How well do first-principles methods describe C6H18Cl2N2O2Zn (P21)?

Volume
- calculated, r2SCAN+rVV10: 9.69 Å³/atom
- lab: 10.12 Å³/atom (diffraction)